First-principles data

[PBE+D3(BJ)] MgCd₂Cl₆ in P-31m: bulk modulus = 21 GPa
[r2SCAN+D3(BJ)] InGaSe₂ in P3m1, nanosheet, 1L (remark: doubtful): ionization energy = 6.35 eV
[DFT (LDA)] kesterite-type CZGeSe, Al_Zn center, 1/4 substitution: calculated gap between filled and empty levels = 0.000 eV
[RPBE] CdAgPO₄ in Cmcm (remark: doubtful: it includes the strain energy of another functional's geometry): energy of formation = -1.29 eV/atom
[DFT-PBEsol] wurtzite boron monophosphide in P6₃mc: volume = 11.5 Å³/atom; vs measured: BP (F-43m): volume = 11.77 Å³/atom (diffraction)
[SCAN] PbTaSi₂C₂Ge₂ in P2 (remark: doubtful: it includes the strain energy of another functional's geometry): energy of formation = 0.49 eV/atom
[PBE+D3(BJ)] InGa₃SeS₃ in P3m1, As_Se center, 1/4 substitution (remark: doubtful: the moment doesn't fit the electron count, so bands are partly filled on this k-mesh): net spin moment of the cell = 0.556 μB, largest spin moment on one atom = 0.069 μB
[DFT-PBEsol] HfNbCN in R3m, (11-20) face, d_slab = 7.9 Å: surface energy = 3.20 J/m2
[DFT (LDA)] TaNbTe8 in P422, (100) surface, 6.5 Å film (remark: doubtful: it includes the strain energy of another functional's geometry): surface energy = 0.24 J/m2
[r2SCAN+SOC] In₂NAs in R3m, Cd_In center (3-fold site), doped with 7.14% cadmium, biaxially strained by -2% in the ordered crystal's own (0001) plane: density of states within about 0.4 eV of the Fermi level = 0.166 states/eV per atom
[DFT-PBE] GaAl₄As₅ in I-4, (100) face, d_slab = 18.0 Å: electron affinity = 4.31 eV
[DFT-PBE] PtSeTe, nanosheet: density of states within about 0.4 eV of the Fermi level = 0.245 states/eV per atom
[DFT-PBE] BaSrNF in R3m, (11-20) face, d_slab = 5.8 Å: surface energy = 0.78 J/m2
[DFT-PBEsol] Ta₄NbC₅ in R-3m, Hf_Ta center (site 2 of 2), 25% Hf-doped: density of states within about 0.4 eV of the Fermi level = 0.284 states/eV per atom
[WC] Sn3PbF8 in Pm-3m (remark: doubtful: it includes the strain energy of another functional's geometry): energy of mixing from PbF2 and SnF2 in the Fm-3m structure = 0.348 meV/atom
[r2SCAN+D3(BJ)] Li₃Ga₂ in R-3m: volume = 14.6 Å³/atom; vs measured: volume = 15.30 Å³/atom (diffraction)